{"compound": "CdThMo3O12", "space_group": "P63/m", "method": "DFT-HSE06", "calculated energy gap [eV]": 5.21}
{"compound": "Ruddlesden-Popper SnBa2O4", "system": "start: r²SCAN", "method": "GW (G₀W₀@r2SCAN)", "calculated energy gap [eV]": 4.80}
{"compound": "wurtzite-stannite CdCu2GeS4", "space_group": "Pmn2_1", "method": "DD-r2SCANH with spin-orbit coupling", "calculated energy gap [eV]": 1.68, "experimental value": "band gap 2.05 eV (orthorhombic)"}
{"compound": "Al2Te2Se", "space_group": "Imm2", "method": "DFT-HSE06", "calculated energy gap [eV]": 2.79}
{"compound": "Sn11CaBa4O16", "space_group": "Pm", "method": "r2SCANh", "calculated energy gap [eV]": 2.78}
{"compound": "CdAlSbS", "space_group": "Pca21", "method": "G0W0 with spin-orbit coupling", "calculated energy gap [eV]": 2.04}
{"compound": "monoclinic Al2SrO4", "system": "start: r²SCAN", "method": "GW (G₀W₀@r2SCAN)", "calculated energy gap [eV]": 7.33, "experimental value": "optical gap 6.5 eV (onset of fundamental absorption in VUV spectra)"}
{"compound": "AlGaAg2Te4", "space_group": "I-4", "method": "G0W0 with spin-orbit coupling", "calculated energy gap [eV]": 1.61}
{"compound": "Cu5Si", "space_group": "P-62m", "method": "DFT-r2SCAN", "calculated energy gap [eV]": 0.00}
{"compound": "α-P4S3", "method": "DD-r2SCANH", "calculated energy gap [eV]": 4.01}
{"compound": "Ga7Ag8BSe8S8", "space_group": "P1", "method": "r2SCANh", "calculated energy gap [eV]": 1.98}
{"compound": "MnCu16Ba7O16", "space_group": "I-42m", "method": "r2SCANh", "calculated energy gap [eV]": 2.28}
{"compound": "Ag2SiO3", "space_group": "P2_12_12_1", "method": "DD-RSH-CAM with spin-orbit coupling", "calculated energy gap [eV]": 3.11}
{"compound": "In5Lu6BO18", "space_group": "Cm", "method": "an optimally tuned hybrid with spin-orbit coupling", "calculated energy gap [eV]": 3.54}
{"compound": "manganochromite (Cr2MnO4)", "method": "DFT-r2SCAN", "calculated energy gap [eV]": 2.22, "experimental value": "band gap 2.5 eV (single crystal, 10 K, optical conductivity onset from reflectivity)"}
{"compound": "UErN2", "space_group": "P4/mmm", "method": "DFT-r2SCAN", "remark": "4f levels left out", "calculated energy gap [eV]": 0.00}
{"compound": "Al5Sc3O12", "space_group": "Ia-3d", "method": "DFT-r2SCAN", "calculated energy gap [eV]": 4.53}
{"compound": "Nb4Ti3Ba2O18", "space_group": "P2_1/c", "method": "DFT-HSE06", "calculated energy gap [eV]": 4.39}
{"compound": "GaInAg2S4", "space_group": "I-4", "method": "an optimally tuned hybrid with spin-orbit coupling", "calculated energy gap [eV]": 2.17}
{"compound": "Ni15Mn4Sb", "space_group": "P4/mmm", "method": "DFT-r2SCAN", "calculated energy gap [eV]": 0.00}
{"compound": "Y2ZrO5", "space_group": "Pnma", "method": "DFT-HSE06", "calculated energy gap [eV]": 4.61}
{"compound": "Pb7CuSn8Te16", "space_group": "P1", "method": "HSEsol", "calculated energy gap [eV]": 0.00}
{"compound": "Sn7HfAg16Te16Se8", "space_group": "Pm", "method": "DFT-HSE06", "calculated energy gap [eV]": 0.64}
{"compound": "LaB2O4Cl", "space_group": "P-1", "method": "DFT-HSE06", "calculated energy gap [eV]": 6.66}
{"compound": "(NH4)2C4O6N8·2H2O", "space_group": "P-1", "method": "GW (G₀W₀@r2SCAN)", "calculated energy gap [eV]": 4.58}
{"compound": "W2O5", "space_group": "P2/m", "method": "r2SCAN+U", "calculated energy gap [eV]": 0.00}
{"compound": "Ru5FeCa24O36", "space_group": "P-3", "method": "DFT-HSE06", "calculated energy gap [eV]": 0.00}
{"compound": "stannite-type InZn2CuS4", "method": "HSE06+D3", "calculated energy gap [eV]": 2.20}
{"compound": "CrYOSe2", "space_group": "C2/m", "method": "DFT-HSE06", "calculated energy gap [eV]": 0.37}
{"compound": "In2MgGeN4", "space_group": "Pmn2_1", "method": "DFT-HSE06", "calculated energy gap [eV]": 2.18}
{"compound": "V2In2O7", "space_group": "C2/m", "method": "DFT-HSE06", "calculated energy gap [eV]": 2.24}
{"compound": "Pt3TiSc2", "space_group": "P4/mmm", "method": "r2SCAN+rVV10", "calculated energy gap [eV]": 0.00}